DFT results

According to PET-MAD-S 1.6 (machine-learned potential), osmium disulfide in Pa-3 (in the FeS₂ lattice) has a modulus of rigidity (Hill average) of 176.3 GPa, a Young's modulus E in the Hill approximation of 448.1 GPa, an elastic constant C11 of 666.8 GPa, an elastic constant C12 of 155.8 GPa, an elastic constant C44 of 136.9 GPa and a Poisson's ratio (Voigt–Reuss–Hill average) of 0.271.
According to GGA-PBEsol, cubic strontium titanate in Pm-3m has a modulus of rigidity (Hill average) of 116.8 GPa, a Young's modulus E in the Hill approximation of 289.7 GPa, an elastic constant C11 of 349.8 GPa, an elastic constant C12 of 104.0 GPa and an elastic constant C44 of 112.9 GPa. When it is measured, the shear modulus is 117 GPa (cubic perovskite), the Young's modulus is 267 GPa, the C11 is 322 GPa (cubic perovskite, resonant ultrasound spectroscopy), the C12 is 102.5 GPa (single crystal, 293 K, ultrasonic) and the C44 is 122 GPa (cubic perovskite, single crystal, 300 K, resonant ultrasound spectroscopy).